First-principles data

Formula  Space group  Case  Method  Remark  Result  expt.
SrSnO₃  Imma, orthorhombic  +2.4% uniaxial strain along [010]  rigid-ion Morse (force field)  -  mean atomic volume 13.6 A^3/atom  unstrained SrSnO3 (Pnma): volume = 13.13 Å³/atom (diffraction)
AuCu2Ag  I-4m2  -  PET-MAD-S 1.6 (machine-learned potential)  -  bulk modulus B 122 GPa  -
KScIn2Br6  R3  -  r2SCAN  -  calculated smallest direct gap 2.905 eV  -
Ba₃NiO₄  R3̄c, rhombohedral  +1% biaxial strain in the (0001) plane, other dimensions held  vdW-DF  -  calculated energy gap 0.58 eV  -
Cu₃Al₅  C2/m, monoclinic  -  PBEsol  -  calculated energy gap 0.00 eV  -
LaRhPdSbAs  P4/nmm, tetragonal  -1.5% biaxial strain in the (001) plane  OFR2  doubtful  density of states within about 0.2 eV of the Fermi energy 0.430 states/eV per atom  -
Ni₁₂AlP₃  P4/mmm, tetragonal  -  PBEsol  -  mean atomic volume 10.4 A^3/atom  -
Mg2Pb  Fm-3m  -  LDA  -  mean atomic volume 26.1 A^3/atom  volume = 26.38 Å³/atom (293 K, diffraction)
CuNiSnSe₄  Imma, orthorhombic  -  r2SCAN  -  heat of formation -0.34 eV per atom  -
GaSeS  Pmna, orthorhombic  -  PBEsol  doubtful: it relaxed to a cell whose proportions differ from the given one's by over 8%  electron effective mass m* 0.44 m₀  -
MgZr₂Mo  P4/mmm, tetragonal  -  TM  -  heat of formation -0.01 eV per atom  -
V5Ta3  P4/mmm  -  OFR2  -  heat of formation 0.02 eV per atom  -